Calculated properties

compound; symmetry; system; lab value; functional; remark; result
B3GaN2Sb2; Imm2; -; -; PBEsol+D3(BJ); -; D(E) averaged from about 0.2 eV below to about 0.2 eV above EF 0.206 states/eV per atom
BrSbSe; R3m; -; -; SOGGA; doubtful: it includes the strain energy of another functional's geometry; E_form -0.47 eV per atom
Zr3Nb2TiN6; P3m1; -; -; DFT-PBEsol; -; "D(E) averaged from about 0.4 eV below to about 0.4 eV above EF 0.331 states/eV per atom; G_Hill 162.0 GPa; polycrystalline Young's modulus (Hill) 409.5 GPa; elastic tensor component C11 533.2 GPa; elastic tensor component C12 161.6 GPa; elastic tensor component C13 157.8 GPa"
AlAuLa; C2/m; -; -; DFT (LDA); -; D(E) averaged from about 0.2 eV below to about 0.2 eV above EF 0.634 states/eV per atom
Be2ZnCdS4; Pm; -; -; DFT-r2SCAN; -; "density 3.739 g cm⁻³; ⟨dNN⟩ 2.182 Å; lattice constant a 5.237 Å; unit-cell parameter b 3.663 Å; lattice parameter c 7.503 Å; lattice parameter β (conventional cell) 90.04 deg"
C49 Si2Zr; -; at 9 GPa; -; MS-PBEl; -; D(E) averaged from about 0.2 eV below to about 0.2 eV above EF 0.190 states/eV per atom
Fr2AgBiBr5Cl; I4mm; -; -; DFT-PBEsol; -; calculated band gap 1.18 eV
Ba2CaGaO; P4/mmm; -; -; DFT-r2SCAN; -; cell volume per atom 28.9 Å^3/atom
InS; R-3m; -; InS (Pnnm): band gap = 1.9 eV (single crystal, 300 K, optical measurements); mTASK; -; calculated band gap 2.17 eV
AlLuO6W; P312; -; -; AM05; -; "mean clamped-ion dielectric constant 4.705; long-wavelength index of refraction (isotropic average) 2.169; birefringence Δn (ne − no) -0.098"
Ta2Mo2CN3; Pm; -; -; MACE-MPA-0 (machine-learned potential); -; minimum optical phonon frequency ω_min at the Γ point (imaginary modes negative) 127.9 1/cm
In; R-3m; -; -; DFT-HSE06; -; D(E) averaged from about 0.2 eV below to about 0.2 eV above EF 0.418 states/eV per atom
Cd2MgSe3; P63mc; -; -; DFT-PBEsol; -; "minimum optical phonon frequency ω_min at the Γ point (imaginary modes negative) 21.38 1/cm; average κL at 300 K 5.236 W/(m K); phonon thermal conductivity κph in the plane normal to c at 300 K 5.820 W/(m K); κL,c(300 K) 4.066 W/(m K); lattice thermal conductivity (κxx + κyy + κzz)/3 at 300 K with one isotope per element 5.356 W/(m K)"
BiCsI6Pb; P312; -; -; DFT-r2SCAN; -; "mean clamped-ion dielectric constant 3.953; long-wavelength index of refraction (isotropic average) 1.988; birefringence Δn (ne − no) -0.269"
AuCuRb2Se2; C2/m; -; -; DFT-r2SCAN; -; average electron effective mass 0.37 mₑ
ScHfNbO6; P-31c; -; -; DFT-r2SCAN; -; "density 6.308 g cm⁻³; ⟨dNN⟩ 2.021 Å; lattice constant a 5.268 Å; lattice parameter c 9.033 Å; average of the 6 shortest interatomic distances from the Sc site 2.161 Å"
Br6LiRu; R-3; -; -; SevenNet-l3i5 (machine-learned potential); not the ground state; "G_Hill 4.37 GPa; polycrystalline Young's modulus (Hill) 11.64 GPa; elastic tensor component C11 16.72 GPa; elastic tensor component C12 7.52 GPa; elastic tensor component C13 8.98 GPa; elastic tensor component C33 20.01 GPa"
BaSrAgBi; F-43m; on the lattice of BaCaAgBi; -; TM; -; D(E) averaged from about 0.2 eV below to about 0.2 eV above EF 0.081 states/eV per atom
LiRhTe2; P-3m1; -; -; DFT-r2SCAN; -; calculated band gap 0.00 eV
Ag2Cl3Na; Immm; -; -; DFT-r2SCAN; without LO-TO splitting; top zone-centre optical mode 251 1/cm
CuGaSn; F-43m; -; -; MS-B86bl; -; cell volume per atom 19.0 Å^3/atom
SrBi2O6; P-31m; +4.5% biaxial strain in the (10-10) plane; unstrained SrBi2O6 (P-31m): a = 5.541, c = 5.34 Å (diffraction); DFT-HSE06; -; "lattice parameter c 5.635 Å; density 6.586 g cm⁻³; ⟨dNN⟩ 2.149 Å; shortest Sr nearest-neighbour distance 2.622 Å; longest Sr bond length in the first coordination shell 2.732 Å; perpendicular strain ε⊥ along the (10-10) normal -3.138 %"
HfN2Ti3Zr4; Fmmm; -; -; MACE-MPA-0 (machine-learned potential); -; minimum optical phonon frequency ω_min at the Γ point (imaginary modes negative) -38.09 1/cm
PtRh2YZr2; I4/mmm; -; -; DFT-PBEsol; doubtful: the cell and its end members may not have kept one structure; mixing energy relative to YZr2Rh3 and YZr2Pt3 in the P4/mmm structure -2.267 meV per atom